Simulation summary

C₄Cl₄S₃ (P1̄, No. 2), P = 2 GPa by rVV10 => calculated band gap 1.3 eV
Mo₆Co₇ μ phase, P = 1.5 GPa by PBEsol => volume 12 Å³/atom; vs measured: Mo6Co7 (R-3m) at ambient pressure: volume 12.90 Å³/atom (diffraction)
C₂H₆Br₅SeTa (Cmc2₁, No. 36) by r2SCAN+D3(BJ) (remark: doubtful) => mean electron effective mass 3.78 m_e
Al4BP5 (I-4m2), on the lattice of Ga4BP5 by r2SCAN => elastic constant C33 181.0 GPa, elastic constant C44 72.96 GPa, Poisson's ratio (Hill average) 0.263, longitudinal speed of sound in a polycrystal 8.626 km/s, transverse speed of sound in a polycrystal 4.895 km/s, elastic Debye temperature 614.0 K
TiPtS₂Se₂ (P3̄m1, No. 164) by rev-vdW-DF2 => volume 20 Å³/atom
Sc₄CSeS₂ (Cccm, No. 66) by PET-OMAD-S (machine-learned potential) => transverse speed of sound in a polycrystal 4.026 km/s, elastic Debye temperature 519.8 K
BaVS₃ (Pm3̄m, No. 221) by r2SCAN-L (remark: doubtful: it includes the strain energy of another functional's geometry) => formation energy -1.5 eV/atom
Ge₂Nb₂O₇ (C2/m, No. 12) by MACE-MPA-0 (machine-learned potential) => formation energy -2.1 eV/atom
YRu₃AlSn (P6/mmm, No. 191) by optPBE-vdW => volume 19 Å³/atom
TaSn₂ (P6₂22, No. 180) by BLYP => density of states within about 0.2 eV of the Fermi level 0.498 states/eV per atom
La₂Ir₃CuGa₄ (P4̄m2, No. 115) by HSEsol => density of states within about 0.2 eV of the Fermi level 0.569 states/eV per atom
Ag₂SiSe₃ (Cmc2₁, No. 36) by PBEsol (remark: without LO-TO splitting) => highest zone-center phonon frequency 438 cm-1
La2Fe17 (R-3m) by PBEsol => volume 13 Å³/atom
hcp Rh (P63/mmc) by PBEsol => density of states within about 0.2 eV of the Fermi level 1.643 states/eV per atom, mean Fermi velocity 3.871 10⁵ m/s, energy relative to the fcc structure 40.42 meV/atom
Sc₄RhPd₂Ga (R3̄m, No. 166) by PBEsol => volume 17 Å³/atom
ordered MgSn₀.₅Ge₀.₅P₂ (I4̄, No. 82) by QSGW => calculated band gap 2.5 eV
ordered LaPd₂Ga₀.₅Al₁.₅ (P4̄m2, No. 115), under uniaxial strain of -1.2% in the [001] direction by LDA+SOC => density of states within about 0.2 eV of the Fermi level 0.639 states/eV per atom, energy relative to the unstrained cell 0.242 meV/atom, uniaxial stress, positive in tension -0.605 GPa
TaMn₂S₆ (C2/m, No. 12), FM ordering by r2SCAN+D3(BJ) => formation energy -1.0 eV/atom
TaCo₅ (C2/m, No. 12) by PET-OMat-S (machine-learned potential) (remark: without LO-TO splitting) => highest zone-center phonon frequency 242 cm-1
AuCl3 (P21/c) by r2SCAN+D3(BJ) (remark: doubtful: two programs disagree under rev-vdW-DF2) => lattice constant b 10.98 Å; vs measured: a = 6.57, b = 11.04, c = 6.44 Å (X-ray cell quoted from Acta Cryst. 11, on the paper's own axes)
HfTi2SnS8 (P3m1), at 1 GPa by MACE-MPA-0+D3(BJ) (machine-learned potential) => volume 20 Å³/atom
Au₂WSe (R3̄m, No. 166) by RPA@r2SCAN (remark: doubtful: it includes the strain energy of another functional's geometry) => formation energy 0.9 eV/atom
Si3TeO8 (C2) by MACE-MPA-0 (machine-learned potential) => formation energy -2.5 eV/atom
Eu₂AgAuAs₂ (P6̄m2, No. 187), under uniaxial strain of +2% in the [11̄00] direction by PBEsol => net magnetic moment 2.3 μB/atom
ScNiGa5 (P4/mmm) by PBEsol+DMFT => largest lasting moment of a d shell in the paramagnet 0.023 μB, largest instantaneous moment of a d shell 0.978 μB, mass enhancement of the quasiparticles 1.041
SrGe5Te6 (C2/m), on the lattice of SrSn5Te6 by r2SCANh => calculated band gap 1.3 eV
ordered BeAl₀.₅Ga₀.₅SiP₃ (P1, No. 1) by MACE-MPA-0 (machine-learned potential) => shear modulus (Hill average) 47.71 GPa, Young's modulus (Hill average) 120.3 GPa, Poisson's ratio (Hill average) 0.260, longitudinal speed of sound in a polycrystal 7.347 km/s, transverse speed of sound in a polycrystal 4.182 km/s, elastic Debye temperature 527.1 K
TiSnZrS6 (P-31c) by HSE06 => calculated band gap 1.1 eV
KBiTi2O6 (R3) by HSE06 => calculated band gap 4.1 eV; vs measured: K0.5Bi0.5TiO3 (alloy, P4mm): optical gap 3.01 eV (ceramic, direct, (αhν)^2 plot, UV-visible Tauc plot)
Mn₃TeO₆ (R3̄, No. 148) by r2SCAN => density 5.331 g/cm³, mean distance to the nearest neighbour 1.983 Å, lattice constant a 8.863 Å, lattice constant c 10.67 Å, mean distance from the Te site to its 6 nearest neighbours 1.933 Å; vs measured: density 5.31 g/cm³ (Mg3TeO6 type, X-ray density), a = 8.868, c = 10.673 Å (trigonal corundum-related, Mg3TeO6 type, 300 K, powder diffraction)
Pb₃MgS₄ (Cmmm, No. 65) by HSE06 => calculated band gap 0.8 eV
Ba2ZnO3 (Immm), +1% uniaxial strain along [100] by evGW0@r2SCAN => calculated band gap 2.1 eV